DFT results

DD-RSH-CAM with spin-orbit coupling gives SrTi(BO3)2 in R-3, rhombohedral a theoretical E_gap of 6.85 eV. HSE06 predicts that AgBiSnS3 in P3m1 has a theoretical E_gap of 0.77 eV. HSE06 predicts that Al4O3(AsO4)2 in P-1 has a theoretical E_gap of 4.76 eV. HSE06 predicts that sodium hydride in F-43m, cubic has a theoretical E_gap of 4.62 eV. r²SCANh gives MgTc(BO3)2 in R-3 a theoretical E_gap of 3.19 eV. DD-r²SCANH with spin-orbit coupling predicts that RaHfO3 in Pm-3m has a theoretical E_gap of 5.94 eV. HSE06 gives KFeS2 in Pbca a theoretical E_gap of 2.58 eV. In experiments on KFeS2 (C2/c), the band gap is 0.35 eV. DD-RSH-CAM gives 2H-silicon carbide in P6_3mc, hexagonal a theoretical E_gap of 3.45 eV. As measured, it has a band gap of 3.33 eV (2H, indirect, exciton gap). DD-RSH-CAM gives vanadium dioxyfluoride in Cc, monoclinic a theoretical E_gap of 4.79 eV. DD-r²SCANH with spin-orbit coupling predicts that thallium(I) orthovanadate in Imm2, orthorhombic has a theoretical E_gap of 3.54 eV. HSE06 predicts that MgBeO2 in I-42d has a theoretical E_gap of 6.51 eV. HSE06 predicts that CaAg2(O2)Br2 in C2/m, monoclinic has a theoretical E_gap of 2.57 eV. HSE06 predicts that CdCN2 in P63/mmc has a theoretical E_gap of 3.52 eV. r²SCAN predicts that ytterbium telluride in P6_3/mmc, hexagonal has a theoretical E_gap of 0.00 eV. Measurements on YbTe (Fm-3m) find a band gap of 1.8 eV (from the 4f states to the 5d bands, at an unstated temperature). HSE06 gives CsGa5Sb6 in Pnn2 a theoretical E_gap of 1.16 eV. HSE06 gives Tl2ZnSiTe4 in I-42m a theoretical E_gap of 0.88 eV. HSE06 predicts that K2CoPt2S4 in C2/m has a theoretical E_gap of 1.93 eV. HSE06 predicts that lithium metaborate in C2/m, monoclinic has a theoretical E_gap of 6.87 eV. When LiBO2 (P21/c) is measured, the optical gap is 7.56 eV (vacuum-UV transmission cutoff). HSE06 gives Na3Co3Ge4O14 in Cm, monoclinic a theoretical E_gap of 4.70 eV. HSE06 gives CdSb2I2 in R-3m, rhombohedral a theoretical E_gap of 1.23 eV. HSE06 gives Tl4Al3Si3O12F in P-43n, cubic a theoretical E_gap of 5.16 eV. HSE06 predicts that rutile HfO2 in P42/mnm has a theoretical E_gap of 5.63 eV. Measurements on HfO2 (monoclinic, P21/c) find a band gap of 5.7 eV. an optimally tuned hybrid with spin-orbit coupling predicts that BaSrPH in P2_1/c, monoclinic has a theoretical E_gap of 2.24 eV. r²SCAN predicts that Sc3B4O in R-3m, rhombohedral has a theoretical E_gap of 0.00 eV. HSE06 gives ZnBeO2 in I-42d, tetragonal a theoretical E_gap of 4.62 eV. HSE06 predicts that Mg17HgSi9 in R3, rhombohedral has a theoretical E_gap of 0.50 eV. evGW0 gives ordered Ga0.5Al0.5N in P3m1, trigonal a theoretical E_gap of 4.86 eV. r²SCAN+rVV10 predicts that SrBeI4 in I41/a has a theoretical E_gap of 3.58 eV. HSE06 predicts that NbSI3 in Pna21 has a theoretical E_gap of 1.77 eV. HSE06 predicts that Sr3Ta2O8 in C2/c, monoclinic has a theoretical E_gap of 5.67 eV. HSE06 predicts that ordered Ba0.8Sr0.2O in Cmcm, orthorhombic has a theoretical E_gap of 3.45 eV. HSE06 predicts that SiBCP in P3m1, trigonal has a theoretical E_gap of 2.04 eV.